Neutral Va(Ir) in HfIrGe (space group Pnma, No. 62) (24 atoms per supercell) was studied in GGA-PBEsol, where its density of electronic states g(E) within roughly 0.4 eV on either side of the Fermi level equals 0.529 states/eV per atom. Within r²SCAN, Ga(Al) in TiRhCuAl (space group F-43m, No. 216) (1-in-8 replacement) is found to have a ΔE_sub of 0.44 eV. LaSbO4 (space group C2/c) was studied in r²SCAN, where its cell volume per atom equals 14.0 Å3/atom. Within r²SCAN, CaZnSn (space group P6_3mc, No. 186) is found to have a lattice parameter along the a axis of 4.644 angstrom and a lattice parameter c of 7.577 angstrom. Measurements on it find a = 4.621, c = 7.643 Å. Within SevenNet-l3i5 (machine-learned potential), N(C) in Mn3GeC (space group I4/mcm, No. 140) (1-in-8 replacement) is found to have a ΔE_sub of -0.92 eV. Ta substituting for In in CuAu-ordered CuInS2 (space group P-4m2) (1 in 8) was studied in MACE-MPA-0 (machine-learned potential), where its ΔE_sub equals 0.32 eV. The (110) surface of RuCuAl2 (space group Fm-3m) (4.2 Å film) was studied in HSE, where its calculated bandgap energy equals 0.00 eV. the (11-20) SrSnO3 surface (space group R-3c, No. 167) (t_film = 8.6 Å) was studied in GGA-PBEsol, where its calculated bandgap energy equals 1.38 eV. As measured, bulk SrSnO3 (Pnma) has a band gap of 4.16 eV. RbCaCl3 (space group R3c, No. 161) was studied in HSE, where its calculated minimum vertical band gap equals 6.585 eV. P(N) in Ca2CoNiN2 (space group P4_2/mnm, No. 136) (1-in-8 replacement) was studied in BEEF-vdW (remark: doubtful: it includes the strain energy of another functional's geometry), where its ΔE_sub equals 1.39 eV. Within r2SCAN+rVV10, the (010) TiCoAs surface (space group Pnma, No. 62) (t_film = 3.7 Å) is found to have a calculated bandgap energy of 0.00 eV. Within GGA-PBEsol, a neutral Sr vacancy in SrZnOTe (space group P63mc) (32-atom cell) (remark: doubtful) is found to have a net μ_spin per cell of 0.207 Bohr magnetons and a largest local spin magnetic moment μ_spin of 0.027 Bohr magnetons. Within rVV10, I(S) (site 1 of 2) in Ge4SSe3 (space group Pm, No. 6) (1-in-4 replacement) is found to have a calculated widest gap in the density of states around E_F of 0.771 eV and a calculated HOMO-LUMO energy gap ΔE_HL of 0.000 eV. In the lab, GeS0.25Se0.75 (alloy, Pnma) shows a band gap of 1.27 eV (nanostructure, diffuse reflectance). Within r²SCAN, the (11-20) surface of Y2NO (space group R-3m) (10.2 Å film) is found to have an E_vac − E_F of 3.08 eV. Ag substituting for Pd in DyPdBi (space group F-43m) (1 in 8) was studied in PET-OMat-S (machine-learned potential), where its ΔE_sub equals 1.50 eV. Within r²SCAN, Hf substituting for Zr in ZrV2Ga4 (space group I4/mmm) (1 in 4) is found to have a lattice parameter along the a axis of 6.426 angstrom, a lattice parameter c of 5.156 angstrom, an average distance from the impurity site to the 4 nearest atoms of 2.747 angstrom and an atomic volume change ΔΩ/Ω_0 of -0.265 %. Within HSE, Pb substituting for In in hexagonal InGaO3 (space group P63/mmc) (25% Pb) is found to have a calculated widest gap in the density of states around E_F of 1.012 eV and a calculated HOMO-LUMO energy gap ΔE_HL of 0.000 eV. Experimentally, undoped InGaO3 (β-Ga2O3 type, C2/m) has a band gap of 3.3 eV (approximate). Within GGA-PBEsol, Te(Sb) in GaAlSb2 (space group C222, No. 21) (6.25% Te doping) is found to have a density of electronic states g(E) within roughly 0.4 eV on either side of the Fermi level of 0.378 states/eV per atom. Within PBEsol+SOC, LaCoPoO6 (space group P312) is found to have a calculated minimum vertical band gap of 0.921 eV. Within r²SCAN, the (10-10) RhSn surface (space group P6_3/mmc, No. 194) (t_film = 10.1 Å) is found to have an E_vac − E_F of 4.25 eV. Within optB86b-vdW, the (101) Ru2CoCuAl2 surface (space group P4/mmm, No. 123) (t_film = 8.3 Å) is found to have an E_vac − E_F of 4.38 eV. Ce(Ti) (12-fold site) in Ti5Te4 (space group I4/m, No. 87) (1-in-15 replacement) was studied in r²SCAN, where its density of electronic states g(E) within roughly 0.4 eV on either side of the Fermi level equals 0.832 states/eV per atom. PdPtSi4 (space group Fdd2, No. 43) was studied in HISS, where its calculated bandgap energy equals 0.00 eV. Pt substituting for Ir (site 1 of 2) in W2Ir3Co3 (space group Amm2) (1 in 12) was studied in PBEsol+DMFT, where its max. long-lived d moment (PM state) equals 0.386 Bohr magnetons and its max. instantaneous d moment equals 1.512 Bohr magnetons.